Q: What does harmonic transition-state theory on optB88-vdW//rev-vdW-DF2 give for RhCl(PF₃)₂* → Rh(PF₃)₂* + Cl* on Rh(100) (remark: the same calculation in rev-vdW-DF2 missed its lab check on barriers; a ligand is bound by another atom than usual; it probably has a faster way to split)?
A: The log10 of the backward rate constant in s⁻¹ (300 °C, per site at unit coverages) is 8.4.

Task: estimate the ωB97M-V//ωB97X-D3(BJ) result for the gas-phase ligand exchange via proton transfer AlH(CH₃)₂ + CH₃CH(CH₃)OH → Al(CH₃CH(CH₃)O)(CH₃)₂ + H₂.
Answer: Eckart tunneling factor at the highest transition state (100 °C) 1, Eckart tunneling factor at the highest transition state (200 °C) 1, Eckart tunneling factor at the highest transition state (300 °C) 1 and Eckart tunneling factor at the highest transition state (400 °C) 1

Task: estimate the ωB97X-D3(BJ) result for the gas-phase oxidative addition Ir(Me-amd)(CO) + SiH2Cl2 → IrH(Me-amd)(SiHCl2)(CO) (Me-amd: N,N'-dimethylacetamidinate).
Answer: Hirshfeld charge on the Ir in the first reactant 0.06 e, Si-H distance (reacting bond in the second reactant) 1.47 Å, Si-H Mayer bond order (reacting bond in the second reactant) 0.94 and Hirshfeld charge on the Si in the second reactant 0.35 e

Task: estimate the binary-encounter-Bethe (BEB) theory on G0W0 levels//ωB97X-D3(BJ) result for gaseous ReH (name: rhenium monohydride) (remark: not checked against measurements).
Answer: electron-impact ionization rate coefficient (Maxwellian electrons, kT = 2 eV) 1e-15 m³/s, electron-impact ionization rate coefficient (Maxwellian electrons, kT = 3 eV) 5.2e-15 m³/s, electron-impact ionization rate coefficient (Maxwellian electrons, kT = 5 eV) 2.2e-14 m³/s and electron-impact ionization rate coefficient (Maxwellian electrons, kT = 10 eV) 8e-14 m³/s

Q: What does r²SCAN+rVV10 give for a Nb adatom on Mo(211) (remark: this method missed its lab check on metal adatoms; the slab's magnetism may be an artefact)?
A: The adsorption energy from the free atom (negative if bound) is -6.401 eV.

Q: What does LC-ωPBE-D3(BJ)/SMD//B3LYP-D4 give for the aqueous cleavage of the Si-O bond of SiF-O at a corner of the cube Si8O12, whose other corners bear H (a cluster model of SiO2) by F⁻ (3 further explicit waters, etchant at 1 mol/L, associative path) (remark: this method missed its lab check; the change with temperature is unreliable)?
A: The log10 of the Eyring rate per bond in s⁻¹ (80 °C, 1 mol/L of etchant) is -0.5.

Task: estimate the HSE06 ΔSCF on r²SCAN+rVV10 geometries result for a surface O atom (bonded to H and Si, and to Cu of the adsorbate; 0.1 Å above the adsorbate-free surface's top heavy atom) beside the adsorbed product of the step O-Cu(hfac)* + HCOOH → O-Cu(O2CH)* + Hhfac (earlier: Cu(hfac)2 binds at O-H and loses hfac as Hhfac) on α-cristobalite SiO₂(101) surface with 4.9 single silanol groups per nm² (0.61 nm⁻² coverage) (remark: its lab check passed, but had no case like this; the product may have lower forms).
Answer: core-level O 1s binding energy (from the vacuum level of the adsorbate-free surface, calibrated to one measured line) 539.67 eV and core-level O 1s binding-energy shift (relative to the substrate's own line) 1.72 eV

Q: What does HSE06 on r²SCAN geometries give for an O atom (bonded to 3 In and 1 Ga; 3.54 Å from the defect) at interstitial H (charge +1; as a hydroxyl; nearest metals In at 2.3 Å, In at 2.6 Å, In at 2.7 Å, In at 2.7 Å and Ga at 3.0 Å) in amorphous InGaO_x (In/Ga = 2/1) (remark: such values missed their lab check; a learned potential made the glass)?
A: The quadrupole coupling C_Q of ¹⁷O is 2.92 MHz.

Q: What does r²SCAN+rVV10 give for a Co_Mg center in tetragonal magnesium zinc selenide (MgZnSe₂) [P4̄m2] (chemically ordered alloy)?
A: The Bader charge of the Co atom (defect charge +1) is 0.91 e, the Bader charge of the Co atom (defect charge 0) is 0.85 e and the Bader charge of the Co atom (defect charge -1) is 0.54 e.

Q: What does r²SCAN+rVV10 on rev-vdW-DF2 geometries give for an ordered monolayer of the sulfonic acid C10H5F17O3S (R-SO3H → RSO3* + ½ H2, R = 1H,1H,2H,2H-perfluorodecyl) on unmodified copper (100) (remark: not checked against measurements; a small difference, which magnifies errors)?
A: The reaction energy per added molecule (on going from 2.25 to 2.63 per nm², negative if favourable) is -4.0 eV and the reaction energy per added molecule (on going from 2.63 to 3.16 per nm², negative if favourable) is -2.4 eV.

Task: estimate the binary-encounter-Bethe (BEB) theory on G0W0 levels//ωB97X-D3(BJ) result for gaseous RhMe (name: methylrhodium) (remark: not checked against measurements; a ground state's spin is unsure).
Answer: peak total electron-impact ionization cross section 11.3 Å² and electron energy at the peak of the ionization cross section 69 eV

Task: estimate the LAK on r²SCAN geometries result for an O atom (bonded to 3 Ga; 2.82 Å from the defect) at an O vacancy with one H 3.0 Å away (charge -1; as H on metal; the missing O was bonded to 3 Ga; the metals nearest to the vacant site are Ga at 1.5 Å, Ga at 1.8 Å, Ga at 2.3 Å, Ga at 3.2 Å and Ga at 3.5 Å) in amorphous Ga2O3 (remark: such values missed their lab check; a learned potential made the glass; metals trap two of the electrons).
Answer: quadrupole coupling C_Q of ¹⁷O 5.44 MHz

Task: estimate the LAK ΔSCF on r²SCAN geometries result for an In atom (neighbours O at 2.12, 2.12, 2.19, 2.22, 2.24 and 2.49 Å; nearest metal Ga at 3.13 Å) in a-In–Ga–Zn–O with cation ratio In:Ga:Zn = 3:2:1 (quenched structure 3, no defects) (remark: not checked against measurements; a learned potential made the glass).
Answer: core-level In 3d binding-energy shift (relative to its element's mean in the defect-free film) 0.27 eV

Q: What does optB88-vdW on rev-vdW-DF2 geometries give for an ordered monolayer of the thiol C11H22S (R-SH → RS* + ½ H2, R = undec-10-enyl) on bare Au(111) (remark: this kind of calculation missed its lab check; without the metal adatoms that real thiolates bind; without the herringbone reconstruction)?
A: The packing density with the lowest energy per molecule (out of 3.92, 4.58 and 5.49) is 4.58 molecules/nm².

Q: What does rev-vdW-DF2 give for the band of the Si-O stretch of OH bonded to Si (mixed with the bend of OH bonded to two Zn; one mode per cell) at the reacting site after the step O-SiH2(NEt2)* + H2O → O-SiH2(OH)* + HNEt2 (earlier: SiH2(NEt2)2 binds at O-H and loses NEt2 as HNEt2) on amorphous InGaZnO₄ surface with 6.9 OH groups per nm² (cell area 1.2 nm²) (remark: such values missed their lab check in r2SCAN+rVV10; one small patch, and a learned potential made the glass; the product may have lower forms)?
A: The harmonic wavenumber is 899 cm-1.

Task: estimate the rev-vdW-DF2 on r²SCAN+rVV10 geometries result for the reaction Si-O + HCl → Si-Cl + H-O of one molecule with one Si-O bond in Al₂SiO₅ glass (one typical bond, r = 1.63 Å, θ(Si–O–Si) = 137°, nearest neighbors of attacked Si: 4 O, of leaving O: 2 Si) (remark: the same calculation in r2SCAN+rVV10 missed its lab check on reaction energies; a learned potential made the glass; other bonds change too; the search is unsure in glasses with a metal; includes a lasting rearrangement of the glass).
Answer: reaction energy (from the free gas and the empty glass, negative if favourable) 1.37 eV

Task: estimate the r²SCAN+rVV10 result for substitutional Si on the W site next to Se vacancy in freestanding 2H-WSe₂ monolayer (remark: such values missed their lab check).
Answer: transition level above valence band (-1/-2) 2.30 eV, transition level below conduction band (-1/-2) -0.60 eV and transition level relative to the vacuum level (-1/-2) -3.04 eV

Q: What does r²SCAN+rVV10 give for a gain peak (mostly the O-H stretch of hydrogen-bonded OH bonded to two Hf; the higher in wavenumber of 2 such) in the infrared difference spectrum (after less before, reacting groups only, field normal to the surface, 20 cm-1 line width) of the step O-H* + MoOCl4 → O-MoOCl3* + HCl on hydroxylated monoclinic HfO2(-111), with 2.3 terminal OH and 2.3 bridging OH per nm² (1.3 nm² cell) (remark: not checked against measurements; other bonds also changed, which the equation doesn't show; the product may have lower forms)?
A: The infrared intensity gained (per cell, as that of one line of the same height) is 15 km/mol.

Task: estimate the r²SCAN on HSE06 geometries result for a Mo_Si center in 4H-SiC [P6₃mc] (4H polytype, charge -1, spin 3/2, on the quasi-cubic site of Si, about Cs symmetry, nucleus: Mo with 4 C at 2.05 to 2.09 Å, part of the defect and with the most spin).
Answer: net spin on the atom (in its Voronoi cell) 1.857 electrons

Task: estimate the r²SCAN ΔSCF on r²SCAN+rVV10 geometries result for a C atom (bonded to 2 H and 2 C; one of 2 alike) of intact adsorbed BuOH on bare Co(0001) (coverage 1.19 per nm²) (remark: not checked against measurements).
Answer: initial-state part of the C 1s shift (relative to C bonded to 2 H and 2 C in gaseous BuOH, a mean over 2 such atoms, after adding the adsorbate-free surface's work function) 1.46 eV

Task: estimate the DD-PBE0 on HSE06 geometries result for the Zn_Al–C_Al complex in alpha-Al₂O₃ (spin-3/2 center with charge +3 and roughly C3 symmetry) (remark: a state with opposed spins is lower; the ground state is unsure).
Answer: net spin on all the Al atoms -0.05 electrons, net spin on all the C atoms 0.00 electrons, net spin on all the O atoms 3.04 electrons and net spin on all the Zn atoms 0.00 electrons

Task: estimate the transition-state theory with Eckart tunneling on ωB97M-V//ωB97X-D3(BJ) result for the gas-phase reaction MoH2Cp2 + Si(OH)(CH3)(OSiH3)2 → MoH(OSi(CH3)(OSiH3)2)Cp2 + H2 (second reactant: a molecular model of a silanol beside a methyl; surface modeled: a low-k organosilicate) (remark: not checked against measurements).
Answer: log10 of the rate constant in cm³ molecule⁻¹ s⁻¹ (100 °C, high-pressure limit) -39.4, log10 of the rate constant in cm³ molecule⁻¹ s⁻¹ (200 °C, high-pressure limit) -34.6, log10 of the rate constant in cm³ molecule⁻¹ s⁻¹ (300 °C, high-pressure limit) -31.4 and log10 of the rate constant in cm³ molecule⁻¹ s⁻¹ (400 °C, high-pressure limit) -29.1

Task: estimate the RPBE on r²SCAN geometries result for Ca on Si's site in Ni2Si [Pnma] (remark: not checked against measurements).
Answer: solution energy (against bulk Ca and bulk Si) 2.64 eV

Task: estimate the r²SCAN+rVV10 on rescaled PBEsol geometries result for the cubic Pt(112) surface [Fm3̄m] (vicinal to (111), no surface reconstruction) (remark: not checked against measurements).
Answer: surface energy 2.2 J/m2
Experimentally, Pt (Fm-3m) has a mean surface energy of 2.49 J/m² (by extrapolating the liquid's surface tension to 0 K).